formula & space group & system & method & remark & calculated E$_{g}$ (direct) [eV] & expt. \\
\hline
InPO$_{4}$ & Cmmm & - & GW (G0W0 from PBE) & - & 2.841 & - \\
antifluorite Rb$_{2}$S & Fm$\bar{3}$m & ε$_{biax}$ = -3% in the (001) plane & PBE & - & 2.461 & - \\
ZrS2 & P-3m1 & -0.75% biaxial strain in the (0001) plane & GW (G0W0 from PBE) & - & 2.352 & - \\
PbO (lead oxide) & Pmn2$_{1}$ & ε$_{biax}$ = +1.5% in the (010) plane & HSE06@PBE & - & 2.736 & unstrained PbO (P4/nmm): smallest direct gap = 2.84 eV (300 K, optical absorption) \\
skippenite (Bi$_{2}$Se$_{2}$Te) & R$\bar{3}$m & - & rVV10 & - & 0.461 & Bi2Se2Te (alloy, R-3m): band gap = 0.25 eV (ARPES at 10-80 K) \\
10H-ZnS & P6$_{3}$mc & ε$_{biax}$ = +0.8% in the (0001) plane & LDA & - & 2.127 & unstrained ZnS (β, F-43m): band gap = 3.54 eV (300 K) \\
Ge$_{4}$ScBi$_{3}$Te$_{10}$ & Pm & - & r2SCANh & doubtful: the step to a band edge, which was taken from another method's bands, may not hold here & 1.093 & - \\
c-BP & - & ε$_{biax}$ = +1.5% in the (001) plane & GFN1-xTB (tight binding) & - & 2.915 & BP (F-43m): smallest direct gap = 4.25 eV (film, photo- and electroreflectance) \\
MgHgAs$_{2}$O$_{7}$ & C2 & - & PBE+D3 & doubtful: the cell isn't fully relaxed & 1.603 & - \\
B$_{3}$AlN$_{4}$ & P$\bar{4}$3m & - & mBJ & - & 5.032 & - \\
GeSi$_{5}$C$_{6}$ & P3m1 & keeping the SnSi$_{5}$C$_{6}$ lattice & PBE0@PBE & - & 4.742 & - \\
CaVAsO$_{6}$ & Cm & ε$_{biax}$ = -0.5% in the (001) plane & mBJ & - & 3.149 & - \\
ordered KTa$_{0.5}$Nb$_{0.5}$O$_{3}$ & P4/mmm & -1.2% [001] uniaxial strain & HSE06 & - & 3.272 & - \\
NiPS$_{3}$ & C2/m & ε$_{biax}$ = +0.5% in the (001) plane & rev-vdW-DF2 & - & 0.621 & unstrained NiPS3 (monoclinic, C2/m): band gap = 1.6 eV (approximate) \\
CaPbHf$_{2}$O$_{6}$ (calcium lead hafnium oxide) & Amm2 & - & mBJ & - & 4.367 & - \\
ordered Hf$_{0.75}$Zr$_{0.25}$O$_{2}$ & Amm2 & -2% [001] uniaxial strain & GLLB-SC & doubtful: the result may have an error that comes from the set-up or the analysis & 7.485 & - \\
MgI$_{2}$ (magnesium iodide) & R$\bar{3}$m & biaxially strained by -2.4% in the (0001) plane, cell otherwise fixed & mBJ & - & 4.606 & - \\
AlBN$_{2}$ & P3m1 & ε$_{biax}$ = -4.5% in the (0001) plane & PBE & - & 4.168 & - \\
MoTiLi2O6 & R3 & - & r2SCAN & - & 3.050 & - \\
ordered Sr$_{0.5}$Ba$_{0.5}$TiO$_{3}$ & P4/mmm & ε$_{biax}$ = -1% in the (001) plane & PBEsol & - & 2.041 & Sr0.5Ba0.5TiO3 (alloy, Pm-3m): smallest direct gap = 3.96 eV (film, optical transmittance) \\
Si5GeN8 & Pm & +2.4% uniaxial strain along [010], other dimensions held & HSE06@PBE & - & 5.477 & - \\
B$_{2}$NP & R3m & ε$_{biax}$ = +2% in the (0001) plane & GFN1-xTB (tight binding) & - & 0.974 & - \\
Sb$_{2}$Se$_{2}$Te & - & two-dimensional structure, biaxially strained in plane by +2.25% & revPBE+SOC & - & 0.748 & - \\
ordered Si$_{0.5}$Sn$_{0.5}$ & Imm2 & ε$_{biax}$ = -1.2% in the (001) plane & HSEsol & - & 0.302 & - \\